DFT results

According to DFT-PBEsol, indium monoantimonide [Pmmn] ([100] axis strained uniaxially by -2.25%) has a mean density of states in a window of roughly ±0.2 eV centred on E$_F$ of 0.416 states/eV per atom. At the DFT-HSE06 level, Li2PbMgAsPO8 [P3] shows a calculated VBM–CBM gap of 5.98 eV. According to PET-OMAD-S (machine-learned potential), Al2NP [R3m] has a lowest ω$_{opt}$(Γ) (< 0 if imaginary) of 164.2 cm^-1. At the DFT (LDA) level, SnGeO4 [Cmmm] (+1% uniaxial strain along [001]) shows an average volume per atom of 10.6 A^3/atom. At the DFT-PBE level, Li2TaNbO6 [R-3] (at 6 GPa) shows a CBM effective mass of 0.64 m_0. At the DFT-PBEsol level, Nb$_3$VSe$_6$ [P6$_3$22] ([1-100] axis strained uniaxially by +2.25%) shows a mean lateral strain ε$_{lat}$ of -0.527 %. According to DFT-PBEsol, ordered CdS$_{0.5}$Se$_{0.5}$ [P4/mmm] (remark: doubtful) has a mean density of states in a window of roughly ±0.2 eV centred on E$_F$ of 0.116 states/eV per atom. Experimentally, Ti3Ag (P4/mmm) has a volume of 17.31 Å³/atom (diffraction). At the DFT-PBEsol level, Ti$_3$Ag [Pm-3m] shows an average volume per atom of 16.4 A^3/atom. According to DFT-PBEsol, Si2GeO6 [C2] (+2.4% biaxial strain in the (001) plane) has an elastic strain energy of 2.924 meV per atom and a mean in-plane stress σ$_∥$ (positive = tensile) of 1.681 GPa. In experiments on unstrained TiO2 (anatase, I41/amd), the electron mass is 1 m_e (approximate). At the DFT-PBEsol level, baddeleyite-type TiO2 [P21/c] (-1.6% biaxial strain in the (001) plane) shows a CBM effective mass of 1.82 m_0. According to DFT-r2SCAN, elemental sulfur [P3$_1$21] has a lowest ω$_{opt}$(Γ) (< 0 if imaginary) of 98.81 cm^-1. At the PBE+D3(BJ) level, ordered W$_{0.5}$Mo$_{0.5}$Te$_2$ [P-6m2] shows an average volume per atom of 24.2 A^3/atom. At the DFT (LDA) level, HgBa$_2$CuO$_4$ [P4/mmm] (under biaxial strain of +3% in the (001) plane) (remark: without LO-TO splitting) shows an ω$_{max}$(Γ) of 625 cm^-1. At the DFT (LDA) level, ScInN2 [R-3m] (-2% biaxial strain in the (0001) plane) shows a calculated VBM–CBM gap of 1.61 eV. At the PBE+D3(BJ) level, ZrMo₂ReS₈ [P3m1] (biaxially strained by +2.4% in the (0001) plane, cell otherwise fixed) shows an average distance from each atom to its closest neighbor of 2.455 angstrom, a shortest Mo–X distance (X in the first shell) of 2.446 angstrom and a largest Mo–ligand distance in the first coordination shell of 2.449 angstrom. At the PBE+D3(BJ) level, ordered SnS$_{1.5}$Se$_{0.5}$ [P3m1] (under biaxial strain of +0.75% in the (0001) plane) shows a calculated VBM–CBM gap of 0.58 eV. According to vdW-DF, ordered Sn$_{0.2}$Si$_{0.3}$Ge$_{0.5}$ [I-4m2] (under biaxial strain of +2.4% in the (001) plane) (remark: doubtful) has an elastic strain energy of 8.881 meV per atom. According to DFT (LDA), titanium monoarsenide [P6$_3$/mmc] has an average volume per atom of 16.4 A^3/atom. Measurements on Co (P63/mmc) find a volume of 11.08 Å³/atom (diffraction). At the EAM (force field) level, hcp cobalt metal shows an average volume per atom of 11.1 A^3/atom. In experiments on unstrained SiC (4H, P63mc), the band gap is 3.27 eV. According to DFT-PBEsol, carborundum [P3m1] (under +3.38% shear between [0001] and [1-100]) has a calculated VBM–CBM gap of 1.44 eV. At the DFT (LDA) level, Sr₂RuSnO₆ [C2/m] (biaxially strained by +2% in the (100) plane, cell otherwise fixed) shows a calculated VBM–CBM gap of 0.00 eV. At the DFT-PBE level, ZrCuAl$_2$ [P4/nmm] shows a lowest ω$_{opt}$(Γ) (< 0 if imaginary) of 126.1 cm^-1. At the DFT (LDA) level, Fe$_3$Pt$_2$Ni$_5$ [C2/m] shows a magnetic moment per atom of 1.19 μB per atom. According to DFT (LDA), Zr$_3$O [R32] ([11-20] axis strained uniaxially by -3%) has a mean density of states in a window of roughly ±0.4 eV centred on E$_F$ of 0.649 states/eV per atom, an elastic strain energy of 7.056 meV per atom and a uniaxial stress (+ tensile, − compressive) of -4.095 GPa.